When AsNb$_{4}$P$_{5}$Ta$_{2}$ (Cm) is calculated with optB88-vdW (remark: doubtful: it includes the strain energy of another functional's geometry), the enthalpy of formation is -0.89 eV per atom. We ran HSE06 on MoS$_{3}$Se$_{3}$Sn$_{2}$ (Cm) and found that its theoretical E$_{g}$ (direct) is 0.400 eV. When Mg$_{3}$Se$_{4}$Zn (R$\bar{3}$m) (external pressure of 6 GPa) is calculated with PBEsol, the electron band mass is 0.26 m₀. We ran PBE+D3(BJ) on BiC$_{2}$V (P3m1) and found that its volume per atom is 15.3 Å3/atom. When CoIn$_{3}$Lu$_{8}$ (P6$_{3}$mc) is calculated with PBE, the net magnetic moment μ is 0.00 Bohr magnetons per atom. We ran CHGNet 0.3.0 (machine-learned potential) on Cu3Au-type Pt$_{3}$Sn and found that its volume per atom is 16.8 Å3/atom. In experiments on it, the volume is 16.00 Å³/atom (diffraction). When W3Nb (P2/m) is calculated with WC, the N(E) within ~0.2 eV of E$_{F}$ is 0.385 states/eV per atom and the ⟨v$_{F}$⟩ is 7.564 10⁵ m/s. When CoPd (P3m1) (+2.4% strain applied along the [0001] axis) is calculated with PBE, the net magnetic moment μ is 1.09 Bohr magnetons per atom. As measured, unstrained CoPd (Fm-3m) has a saturation moment per atom of 1.16 μB (extrapolated to 0 K and infinite field, magnetic induction). When BaF$_{4}$Mn (Cmc2$_{1}$) (magnetic moments reversed on every other (001) plane) is calculated with LDA+U, the net magnetic moment μ is 0.00 Bohr magnetons per atom. When HfO$_{8}$TiZr$_{2}$ (P1) (under biaxial strain of +1% in the (100) plane) is calculated with LDA, the strain energy per atom is 2.462 meV atom⁻¹ and the avg. in-plane stress (+ = tension) is 3.885 GPa. When H$_{6}$Na$_{3}$O$_{7}$Ta (R3) (under biaxial strain of +2.4% in the (0001) plane) is calculated with LDA, the theoretical E$_{g}$ (direct) is 4.294 eV. We ran PBE+D3(BJ) on monoclinic AlCl3 (C2/m) (-2% biaxial strain in the (001) plane) and found that its unit-cell parameter a is 5.813 Å, its lattice parameter b is 10.06 Å, its lattice parameter c is 6.178 Å, its mass per unit volume is 2.576 g/cc, its mean nearest-neighbor separation is 2.315 Å and its d$_{min}$(Cl–first shell) is 2.314 Å. As measured, AlCl3 (C2/m) has a = 5.914, b = 10.234, c = 6.148 Å (diffraction structure refinement, on the paper's own axes). As measured, unstrained AlCl3 (C2/m) has a density of 2.44 g/cm³ (given as relative density). When rocksalt SY is calculated with PBEsol, the N(E) within ~0.2 eV of E$_{F}$ is 0.436 states/eV per atom, the ⟨v$_{F}$⟩ is 9.033 10⁵ m/s, the shear modulus (VRH average) is 50.38 GPa, the aggregate Young's modulus Y (VRH) is 130.3 GPa, the stiffness matrix element C11 is 266.1 GPa and the stiffness matrix element C12 is 24.56 GPa. In the lab, it shows a shear modulus of 48.88 GPa (single crystal, isotropic average of ultrasonic single-crystal elastic constants), a Young's modulus of 125.5 GPa (single crystal, isotropic average of ultrasonic single-crystal elastic constants), a C11 of 250 GPa and a C12 of 20 GPa. We ran PBEsol on CrPtO2 (C2/m) (remark: doubtful: the average over energy may be far from the value at the Fermi level itself, and can even change the other way) and found that its N(E) within ~0.4 eV of E$_{F}$ is 0.177 states/eV per atom. When CaNb2Se6 (P42/mnm) is calculated with SevenNet-0 (machine-learned potential), the volume per atom is 27.2 Å3/atom. When A15 AlNb$_{3}$ (Pm$\bar{3}$n) is calculated with PBEsol, the unit-cell parameter a is 5.144 Å, the mass per unit volume is 7.459 g/cc and the mean nearest-neighbor separation is 2.648 Å. As measured, it has a = 5.186 Å (A15, ceramic, sintered) and a density of 7.2 g/cm³. We ran PBE on Ge$_{3}$O$_{12}$Pb$_{3}$W (R3) (under biaxial strain of -2% in the (0001) plane) and found that its theoretical energy gap is 3.57 eV. We ran PBE on a 2D sheet of HgSeSnTe (-0.75% in-plane uniaxial strain perpendicular to the shortest lattice vector) and found that its in-plane transverse strain is 0.354 %. We ran PET-OMat-S (machine-learned potential) on Al$_{3}$As$_{2}$Ga$_{3}$P$_{4}$ (Pmm2) and found that its bulk modulus K is 73 GPa. We ran HSE06@PBE on CdS$_{3}$Zn$_{2}$ (Imm2) (under biaxial strain of +0.5% in the (100) plane) and found that its theoretical energy gap is 2.51 eV. When hexagonal CdTe ((0001) biaxial strain, ε$_{∥}$ = +3%, ε$_{⊥}$ = 0) is calculated with HSE06@PBE, the theoretical E$_{g}$ (direct) is 1.068 eV. When CdTe (P63mc) is measured, the band gap is 1.47 eV (film, UV-Vis absorption). We ran r²SCAN+SOC on rhombohedral Sb (remark: doubtful) and found that its N(E) within ~0.4 eV of E$_{F}$ is 0.147 states/eV per atom. When PbZrO3 (Amm2) is calculated with LAK, the theoretical energy gap is 3.30 eV. When Ni$_{2}$PdPtSi$_{4}$ (Pm) ((100) biaxial strain, ε$_{∥}$ = +2%, ε$_{⊥}$ = 0) is calculated with SCAN, the N(E) within ~0.2 eV of E$_{F}$ is 0.282 states/eV per atom.